[HSE06] MgBeCdSe3 (Cc): calculated VBM–CBM gap = 2.9 eV
[r2SCAN] Sc4Al3N7 (C2/m), neutral Al vacancy (site 2 of 2), 42-atom cell (remark: doubtful: the moment doesn't fit the electron count, so bands are partly filled on this k-mesh): net μ_spin per cell = 1.488 μB, largest local magnetic moment (spin contribution) = 0.298 μB
[r2SCAN] Mg4CdZnS6 (P2/m), Ag substituting for Cd, 1 in 4: cell parameter a = 6.396 Å, b-axis length = 3.703 Å, cell length c = 9.036 Å, mean dopant-site bond length (CN = 6) = 2.651 Å, volume change per atom = -0.255 %
[r2SCAN+D4] Cs2ZnS2 (Ibam): calculated largest gap near E_F = 3.248 eV, calculated highest occupied to lowest unoccupied eigenvalue gap = 3.248 eV
[PBEsol] zircon-type LuVO4 (I4_1/amd), Ni atom occupying a vanadium lattice site, 1-in-6 replacement (remark: doubtful): substitution energy E_sub = 9.0 eV
[optPBE-vdW] Cu4MnSe4 (I-42m), (001) surface, 16.7 Å film (remark: doubtful: it includes the strain energy of another functional's geometry): surface formation energy = 0.6 J/m^2
[HSE06] Cd2HgSSe2(11-20) surface (P3m1), slab thickness = 6.4 Å: mean NN distance = 2.554 Å, height difference between the highest and lowest nuclei in the film = 4.746 Å, minimum nearest-neighbour distance = 2.464 Å
[HSE06] Ba4Bi2S(010) surface (C2/m), slab thickness = 9.6 Å: calculated VBM–CBM gap = 0.4 eV
[r2SCAN] Zr4Pt2NiPd (Pm): DOS near E_F (about ±0.4 eV) = 0.739 states/eV per atom, G_Hill = 41.56 GPa, Young's modulus (Voigt–Reuss–Hill average) = 114.8 GPa, excess enthalpy over a mechanical mixture of Pmn21 Zr2PtPd and Pmn21 Zr2PtNi = 0.425 meV/atom, Poisson's ratio (Voigt–Reuss–Hill average) = 0.382, longitudinal wave speed c_L in a polycrystal = 4.584 km/s
[optPBE-vdW] B3Si (Imma), Co atom occupying a B lattice site (site 4 of 4), 1-in-48 replacement: calculated largest gap near E_F = 0.766 eV, calculated highest occupied to lowest unoccupied eigenvalue gap = 0.766 eV; vs observed: undoped B3Si (Imma): band gap = 2.0 eV (diffuse reflectance)
[MS-B86bl] GaSiSn2Bi2 (Pm): DOS near E_F (about ±0.4 eV) = 0.499 states/eV per atom
[HISS+SOC] K2PbSnAs2(11-20) surface (P3m1), slab thickness = 10.5 Å: conduction band minimum below the vacuum level = 2.9 eV
[rVV10] ZrCl (P-3m1), 2D sheet, 3-layer stack: cleaving energy = 0.4 J/m^2
[BEEF-vdW] La6NO5 (C2/m), (010) surface, 16.3 Å film (remark: doubtful: it includes the strain energy of another functional's geometry): surface formation energy = 1.2 J/m^2
[vdW-DF-cx] NiCu4(101) surface (I4/mmm), slab thickness = 5.0 Å: vacuum work function = 4.5 eV
[PBEsol] ε-Fe3Ge: E_form = -0.1 eV per atom
[v2-sregTM] SrAgZnSi2 (I-4m2): DOS near E_F (about ±0.4 eV) = 0.230 states/eV per atom
[PBEsol] NiSiP2 (P3m1): Θ_D (elastic) = 466.5 K
[r2SCAN] PtNiCu2Al6 (Cm): DOS near E_F (about ±0.2 eV) = 0.185 states/eV per atom
[SOGGA] Zr8CN2(001) surface (C2/m), slab thickness = 14.6 Å: vacuum work function = 3.9 eV
[HSE06+D3(BJ)] VPtS4 (C2/m), neutral missing Pt atom, 36 atoms/cell: DOS near E_F (about ±0.4 eV) = 0.051 states/eV per atom, spin polarization near E_F = 62.30 %, net μ_spin per cell = 6 μB, largest local magnetic moment (spin contribution) = 1.572 μB
[LDA] NiCuAl(001) surface (Cmcm), slab thickness = 9.5 Å: DOS near E_F (about ±0.2 eV) = 0.435 states/eV per atom
[r2SCAN] HfGe (Fm-3m), Si atom occupying a Ge lattice site, 1-in-16 replacement: substitution energy E_sub = 0.2 eV
[PBEsol] ZnVO3 (Pnma): DOS near E_F (about ±0.4 eV) = 0.433 states/eV per atom, spin polarization near E_F = 82.95 %, largest local magnetic moment (spin contribution) = 0.852 μB
[r2SCAN] Nb2Co3Ag (Ama2), neutral Ag antisite on the Co site (site 1 of 3), 36 atoms/cell: DOS near E_F (about ±0.4 eV) = 1.117 states/eV per atom
[PBEsol+SOC] Nb2CrFe3 (R-3m): DOS near E_F (about ±0.4 eV) = 1.355 states/eV per atom
[PET-OMat-S (machine-learned potential)] SrPdSb(11-20) surface (P6_3/mmc), slab thickness = 9.0 Å: surface formation energy = 0.8 J/m^2
[DD-RSH-CAM] BaUO4 (Pbcm): calculated largest gap near E_F = 5.642 eV, calculated highest occupied to lowest unoccupied eigenvalue gap = 5.642 eV
[PBEsol] BaPdS2, (110) film, about 11 Å thick, with Ca for the outermost Ba: IP = 4.3 eV
[PBEsol] Hf2AlC MAX phase (P63/mmc), (10-10) surface, 5.6 Å film: vacuum work function = 4.3 eV
[PBEsol] ordered Hf0.5Zr0.5 (P-6m2), neutral Zr antisite on the Hf site, 36-atom supercell at +3% (0001) epitaxial strain: mean outward relaxation of the nearest neighbours around the defect = 0.010 Å, maximum host-atom displacement Δr_max = 0.012 Å
[PBEsol] V4PS8 (F-43m), In atom occupying a vanadium lattice site, 1-in-8 replacement (remark: doubtful): net μ_spin per cell = 0.754 μB